Simulation summary

Q: What does r2SCAN+U give for La16Ni8O33 (P-4, No. 81) (remark: the magnetic order is undecided)?
A: The largest atomic moment is 1.55 μB, the magnetisation is 0.00 T, the size of the spin polarisation at Fermi level is 0.00 % and the lead of parallel spins over the best other order is 0.0 meV per magnetic atom.

Task: estimate the r2SCAN+rVV10 result for GdAg8Hg16B7Se32 (P-4, No. 81) (remark: the magnetic order is undecided).
Answer: largest atomic moment 6.99 μB, magnetisation 0.05 T and lead of parallel spins over the best other order 0.0 meV per magnetic atom

Task: estimate the DFT-r2SCAN result for Mn4NiBi4 (P4/mcc, No. 124).
Answer: largest atomic moment 3.61 μB, magnetisation 0.00 T, size of the spin polarisation at Fermi level 0.00 % and lead of parallel spins over the best other order -16 meV per magnetic atom

Q: What does DFT-r2SCAN give for Tl8Ru8O27 (P-4m2, No. 115)?
A: The largest atomic moment is 1.11 μB, the magnetisation is 0.00 T, the size of the spin polarisation at Fermi level is 0.00 % and the lead of parallel spins over the best other order is -40 meV per magnetic atom.

Task: estimate the DFT-r2SCAN result for ScIr2O6 (P-31m, No. 162).
Answer: largest atomic moment 0.62 μB, magnetisation 0.00 T, size of the spin polarisation at Fermi level 0.00 % and lead of parallel spins over the best other order -15 meV per magnetic atom

Q: What does DFT-r2SCAN give for Sr8Ca8Y7Ru8O45(BO3) (P1, No. 1)?
A: The largest atomic moment is 1.59 μB and the lead of parallel spins over the best other order is -26 meV per magnetic atom.

Q: What does r2SCANh give for Bi12In19ReO48 (C2) (remark: the magnetic order is undecided)?
A: The largest atomic moment is 0.79 μB and the magnetisation is 0.02 T.

Q: What does DFT-r2SCAN give for Cd2Cr3IrS8 (R-3m)?
A: The largest atomic moment is 2.78 μB, the magnetisation is 0.00 T and the lead of parallel spins over the best other order is -7 meV per magnetic atom.

Q: What does r2SCAN+U give for MnW7O24 (P-1, No. 2) (remark: the magnetic order is undecided)?
A: The largest atomic moment is 2.44 μB, the magnetisation is 0.03 T and the lead of parallel spins over the best other order is 0.0 meV per magnetic atom.

Task: estimate the DFT-HSE06 result for CrVO3 (R-3).
Answer: largest atomic moment 2.43 μB, magnetisation 0.00 T and lead of parallel spins over the best other order -25 meV per magnetic atom

Task: estimate the r2SCAN+U result for Li3Co2Mn3O8 (Fmm2, No. 42).
Answer: largest atomic moment 3.42 μB, magnetisation 0.62 T and lead of parallel spins over the best other order -34 meV per magnetic atom

Q: What does DFT-r2SCAN give for Co3B (Pnma, No. 62)?
A: The largest atomic moment is 1.52 μB, the magnetisation is 1.34 T and the size of the spin polarisation at Fermi level is 62 %.
Experiment gives it an ordered moment of 1.116 μB (for Co, saturation magnetization) and a saturation moment per atom of 0.84 μB (printed per 3d atom).

Q: What does DFT-r2SCAN give for RbGd2H2S2 (P63/mmc) (remark: the magnetic order is undecided)?
A: The largest atomic moment is 6.92 μB, the magnetisation is 1.17 T, the size of the spin polarisation at Fermi level is 82 % and the lead of parallel spins over the best other order is 0.0 meV per magnetic atom.

Task: estimate the DFT-r2SCAN result for Hf12Pb5B6Bi4 (P-62m, No. 189) (remark: the magnetic order is undecided).
Answer: largest atomic moment 0.07 μB, magnetisation 0.01 T and size of the spin polarisation at Fermi level 14 %

Q: What does DFT-r2SCAN give for CuCrO2 (R-3m)?
A: The largest atomic moment is 2.41 μB, the magnetisation is 0.00 T and the lead of parallel spins over the best other order is -17 meV per magnetic atom.
When it is measured, the ordered moment is 2.8 μB (for Cr, give or take 0.2, the largest moment of an elliptical helix, at 5 K, by neutron diffraction, on a single crystal).

Task: estimate the DFT-r2SCAN result for WNi8Sb (R-3m).
Answer: largest atomic moment 1.02 μB, magnetisation 0.00 T, size of the spin polarisation at Fermi level 0.00 % and lead of parallel spins over the best other order -14 meV per magnetic atom

Q: What does r2SCAN+rVV10 give for CmSb12As11Te36 (Cm) (remark: the magnetic order is undecided)?
A: The largest atomic moment is 6.87 μB, the magnetisation is 0.04 T and the lead of parallel spins over the best other order is 0.0 meV per magnetic atom.

Task: estimate the r2SCAN+U result for NaDyCu6O8 (Pm-3, No. 200) (remark: 4f moments left out).
Answer: largest atomic moment 0.59 μB, magnetisation 0.00 T and lead of parallel spins over the best other order -71 meV per magnetic atom

Q: What does r2SCAN+rVV10 give for marcasite-type NiSe2 (Pnnm, No. 58)?
A: The largest atomic moment is 1.15 μB, the magnetisation is 0.00 T and the lead of parallel spins over the best other order is -139 meV per magnetic atom.

Task: estimate the r2SCAN+U+rVV10 result for Fe6O7 (C2, No. 5).
Answer: largest atomic moment 3.64 μB, magnetisation 0.00 T and lead of parallel spins over the best other order -110 meV per magnetic atom

Task: estimate the r2SCAN+U result for NaNi2Al2Ge2SbO12 (P-1, No. 2).
Answer: largest atomic moment 1.69 μB, magnetisation 0.00 T and lead of parallel spins over the best other order -2 meV per magnetic atom

Q: What does DFT-r2SCAN give for Gd12Al12O35 (Pm, No. 6) (remark: the magnetic order is undecided)?
A: The largest atomic moment is 6.89 μB, the magnetisation is 0.00 T and the lead of parallel spins over the best other order is -3 meV per magnetic atom.

Task: estimate the r2SCAN+rVV10 result for Ga2CrTe4 (P-3m1, No. 164) (remark: the magnetic order is undecided).
Answer: largest atomic moment 3.59 μB, magnetisation 0.21 T, size of the spin polarisation at Fermi level 61 % and lead of parallel spins over the best other order 2 meV per magnetic atom

Task: estimate the r2SCAN+rVV10 result for Sc3RuCl4 (I4/m, No. 87) (remark: the magnetic order is undecided).
Answer: largest atomic moment 0.27 μB, magnetisation 0.00 T, size of the spin polarisation at Fermi level 0.00 % and lead of parallel spins over the best other order 0.0 meV per magnetic atom